| compound | symmetry | case | theory | remark | volume [Å³/atom] | experimental value |
|---|---|---|---|---|---|---|
| hexagonal ZnS (zinc sulfide) | No. 186 | - | PBEsol | - | 19.2 | volume 19.78 Å³/atom (16-layer polytype, diffraction) |
| trigonal Zn$_{6}$S$_{5}$Se | No. 156 | - | PBEsol | - | 19.7 | - |
| TiNb3Li4 | Im-3m | - | r2SCAN | - | 15.3 | - |
| trigonal hafnium titanium selenide (HfTi$_{4}$Se$_{10}$) | No. 164 | -2.4% biaxial strain in the (0001) plane | PBE+D3(BJ) | - | 20.4 | - |
| tetragonal tin cadmium oxide (SnCdO$_{2}$) | No. 99 | - | PBE+D3(BJ) | - | 17.0 | - |
| AlB2-type scandium diboride | - | +1% uniaxial strain along [11-20] | SevenNet-l3i5 (machine-learned potential) | - | 10.1 | unstrained ScB2 (P6/mmm): volume 10.08 Å³/atom (diffraction) |
| trigonal manganese cobalt gallium germanide (Mn$_{3}$Co$_{6}$Ga$_{2}$Ge) | No. 164 | -4.5% uniaxial strain along [11-20] | MACE-MPA-0 (machine-learned potential) | - | 11.7 | - |
| tetragonal intermetallic AlGa | No. 123 | at 4 GPa | rVV10 | - | 16.7 | - |
| monoclinic magnesium copper gallium oxide (Mg$_{4}$CuGaO$_{6}$) | No. 10 | - | PBEsol | - | 9.6 | - |
| cubic chromium nitride | - | - | revPBE | not the ground state | 9.2 | volume 8.92 Å³/atom (diffraction) |
| triclinic YW$_{6}$P$_{4}$Cl$_{4}$ | No. 2 | -1.6% uniaxial strain along [010] | PBE | - | 18.6 | - |
| RuPdGe2 | P21 | - | PET-OMat-S (machine-learned potential) | - | 15.0 | - |
| TaVS5 | I4mm | at 8 GPa | PBE | - | 23.1 | - |
| tetragonal Bi$_{2}$O$_{2}$Se (bismuth oxyselenide) | No. 139 | - | PBEsol | - | 18.2 | volume 18.49 Å³/atom (diffraction) |
| In4PAs2Sb | P3m1 | P3m1 order with 10% unlike pairs | PET-MAD-S 1.6+D3(BJ) (machine-learned potential) | - | 28.8 | - |
| LiO | P-62m | - | PBEsol+D3 | - | 7.9 | LiO (P63/mmc): volume 8.37 Å³/atom (diffraction) |
| Au3AgIn | P3m1 | - | LDA | - | 19.3 | - |
| hexagonal Y$_{2}$OTe$_{2}$ | No. 187 | +1% uniaxial strain along [0001] | PBE | - | 28.2 | - |
| Ca4AsSbO | I4mm | - | PBEsol | - | 23.6 | - |
| cubic hafnium cobalt germanide (Hf$_{4}$Co$_{7}$Ge$_{6}$) | No. 229 | at 7.5 GPa | PET-OMAD-S (machine-learned potential) | - | 13.1 | - |
| tetragonal pentamolybdenum trisilicide | - | -0.5% biaxial strain in the (001) plane | PBE | - | 14.3 | unstrained Mo5Si3 (I4/mcm): volume 14.17 Å³/atom (diffraction) |
| tetragonal zirconium molybdenum cobalt silicide (ZrMoCoSi$_{2}$) | No. 119 | +1% biaxial strain in the (001) plane | PBEsol | - | 15.0 | - |
| orthorhombic AlNbO$_{4}$ (aluminum niobate) | No. 65 | +1.6% biaxial strain in the (010) plane | PBE | - | 10.8 | - |
| cubic perovskite FeBiO$_{3}$ | - | - | r2SCAN | - | 11.6 | FeBiO3 (R3c): volume 12.36 Å³/atom (296 K, diffraction) |